Calculations on NiNbO₄ (Immm, No. 71) (lattice fixed to that of FeNbO₄) with DFT-PBEsol yield an average distance from each atom to its closest neighbor of 1.977 angstrom and a mean bond length between the Ni site and its 6 nearest neighbours of 1.978 angstrom.
With PBEsol+U, we obtain for manganese selenide (R3̄m, No. 166) ((0001) in-plane biaxial strain of -1%) a largest single-site spin moment (m_max) of 4.479 Bohr magnetons.
Calculations on BiCuSeO (P4/nmm) (at 8 GPa) with DFT-PBE yield a volumetric strain of -8.280 %.
With DFT (LDA), we obtain for In₂Ge₂O₅ (P3̄m1, No. 164) a mean atomic volume of 13.0 Å³ per atom.
When Si3N4 (P63/m) is measured, the highest zone-centre phonon is 1047 cm⁻¹ (Raman). Calculations on β-silicon nitride (starting from the P63/m structure) with DFT-PBE (remark: without LO-TO splitting) yield a top zone-centre optical mode of 1029 cm^-1.
With SevenNet-l3i5 (machine-learned potential), we obtain for CsCl-type ruthenium monosilicide a mean atomic volume of 12.7 Å³ per atom.
Experimentally, GeO2 (rutile, P42/mnm) at ambient pressure has a band gap of 4.68 eV. With DFT (LDA), we obtain for rutile GeO2 (P42/mnm) (at 12 GPa) a calculated bandgap energy of 2.09 eV.
With DFT-PBE, we obtain for ordered In₀.₅Sc₀.₅N (P3m1, No. 156) (remark: without LO-TO splitting) a top zone-centre optical mode of 550 cm^-1.
Calculations on Hf₂ZrO₆ (P3̄m1, No. 164) with DFT-r2SCAN yield a conduction-band effective mass of 1.13 mₑ.
With SevenNet-0 (machine-learned potential), we obtain for Mn₂FeCo₉ (P4/mmm, No. 123) a mean atomic volume of 10.8 Å³ per atom.
Calculations on KAgH₂O₂ (Amm2, No. 38) (6 GPa) with DFT-PBE (remark: doubtful: the gap is so narrow that the bands may be crossed or inverted) yield a calculated minimum direct band gap of 0.630 eV.
With vdW-DF2, we obtain for InBN₂ (P6̄m2, No. 187) a calculated bandgap energy of 0.00 eV.
With SCAN, we obtain for SnSi₄C (P3m1, No. 156) a calculated bandgap energy of 0.00 eV.
In experiments on YN (Fm-3m), the volume is 14.50 Å³/atom (diffraction). With PET-OMAD-S (machine-learned potential), we obtain for yttrium nitride (P6̄m2, No. 187) a mean atomic volume of 14.4 Å³ per atom.
Calculations on a sheet of WSSe (+4% uniaxial strain along the shortest lattice vector, other dimensions fixed) with HSE06@PBE yield a calculated minimum direct band gap of 1.853 eV.
With MS2, we obtain for Ge₈Si₇C (Cm, No. 8) (6 GPa) a density of electronic states g(E) within roughly 0.4 eV on either side of the Fermi level of 0.053 states/eV per atom.
Calculations on ordered Na₀.₅Li₀.₅Ta₀.₅Nb₀.₅O₃ (R3, No. 146) ((0001) in-plane biaxial strain of -0.75%) with vdW-DF-cx yield a hole effective mass (harmonic mean over directions) of 2.314 mₑ, an E_strained − E_unstrained of 0.910 meV per atom and an average in-plane stress (tensile positive) of -1.761 GPa.
With PET-OMAD-S (machine-learned potential), we obtain for Cd₂HgSTe₂ (Imm2, No. 44) (+1.6% strain applied along the [001] axis) a mean atomic volume of 31.1 Å³ per atom.
Calculations on FeCoPtNi (Pmmm, No. 47) with DFT-PBEsol yield a density of electronic states g(E) within roughly 0.2 eV on either side of the Fermi level of 0.759 states/eV per atom, an average Fermi velocity of 3.585 10⁵ m/s, a spin polarisation near the Fermi level of -38.74 % and a largest single-site spin moment (m_max) of 2.847 Bohr magnetons.
Calculations on ordered LiTa₀.₅Nb₀.₅O₃ (R3, No. 146) ((0001) in-plane biaxial strain of -0.75%) with SevenNet-l3i5 (machine-learned potential) yield a mean atomic volume of 11.5 Å³ per atom.
With DFT-PBEsol, we obtain for Ti₂CN (R3̄m, No. 166) a lowest optical-branch frequency at the BZ center (negative for an imaginary mode) of 234.6 cm^-1.
With SevenNet-l3i5+D3(BJ) (machine-learned potential), we obtain for ordered Mg₀.₇₅Cd₀.₂₅F₂ (Pmmm, No. 47) (lattice fixed to that of Mg₃ZnF₈) (remark: without LO-TO splitting) a top zone-centre optical mode of 699 cm^-1.
With LDA+U, we obtain for PbFe₂SnO₆ (P4/mmm, No. 123) (1.5 GPa) a net spin moment of 0.81 Bohr magnetons per atom.
With MACE-MPA-0 (machine-learned potential), we obtain for HfTaCSi (P4/mmm, No. 123) a mean atomic volume of 14.8 Å³ per atom.
As measured, GaN (F-43m) has a Knoop hardness of 1830 kgf/mm² (zincblende). As measured, GaN (P63mc) has a longitudinal speed of sound of 7.799 km/s (single crystal, average of measured single-crystal elastic constants), a transverse speed of sound of 4.444 km/s (single crystal, average of measured single-crystal elastic constants) and a Debye temperature of 600 K (298 K). With SevenNet-0 (machine-learned potential), we obtain for zinc-blende gallium nitride (F4̄3m, No. 216) a calculated Vickers hardness (empirical relation) of 12.84 GPa, a v_L (polycrystal) of 7.081 km s⁻¹, an isotropic aggregate V_S of 3.790 km s⁻¹ and a θ_D^el of 554.5 K.
Calculations on PbZrO₂Se (P4/mmm, No. 123) (lattice fixed to that of BaZrO₂Se) with DFT-PBEsol yield a second-order elastic constant C33 of 180.1 GPa, a second-order elastic constant C44 of 23.61 GPa, a ν_VRH of 0.276, a v_L (polycrystal) of 4.736 km s⁻¹, an isotropic aggregate V_S of 2.636 km s⁻¹ and a θ_D^el of 325.9 K.
With PET-OMat-S (machine-learned potential), we obtain for Sr₂AgO₄ (I4/mmm, No. 139) a mean atomic volume of 14.9 Å³ per atom.
With DFT-PBE, we obtain for CaAg₂ZrTe₄ (Cmm2, No. 35) a ΔE_f of -0.72 eV atom⁻¹.
With PET-OMAD-S+D3(BJ) (machine-learned potential), we obtain for ordered WSe₀.₅Te₁.₅ (P3m1, No. 156) a lowest optical-branch frequency at the BZ center (negative for an imaginary mode) of 30.80 cm^-1.
With SevenNet-l3i5 (machine-learned potential), we obtain for ordered Hf₀.₅Ti₀.₅CrN₂ (P2/m, No. 10) a lowest optical-branch frequency at the BZ center (negative for an imaginary mode) of -77.70 cm^-1.
With DFT (LDA), we obtain for hexagonal cesium magnesium chloride ((0001) in-plane biaxial strain of -1.5%) a lowest optical-branch frequency at the BZ center (negative for an imaginary mode) of 48.64 cm^-1.
Calculations on LaTaO4 (Cmc21) (+3.6% biaxial strain in the (001) plane, other dimensions held) with WC yield a calculated bandgap energy of 3.05 eV.